First-principles data

Q: What does DFT-r2SCAN give for Sr₂BiAlO₆ (Fm3̄m)?
A: The main component V_zz of the EFG tensor at Sr is 0.00 ×10²¹ V/m², the main component V_zz of the EFG tensor at Bi is 0.00 ×10²¹ V/m², the main component V_zz of the EFG tensor at Al is 0.00 ×10²¹ V/m², the main component V_zz of the EFG tensor at O is 10.1 ×10²¹ V/m², the asymmetry parameter of the electric field gradient at O is 0.00 and the magnitude of the O quadrupole coupling constant is 6.28 MHz.

Q: What does r2SCAN+rVV10 give for C₂H₈CoMoN₂O₄ (P2₁/c)?
A: The mean atomic volume is 9.1 Å3/atom.
Experimentally, it has a volume of 9.64 Å³/atom (293 K, diffraction).

Task: estimate the DFT-HSE06 result for gamma-Ba₄Ta₂O₉ (P6₃/m).
Answer: calculated band-gap energy 5.59 eV

Q: What does r2SCAN+rVV10 give for KLiCu₂Cl₄ (I222)?
A: The mean atomic volume is 22.6 Å3/atom.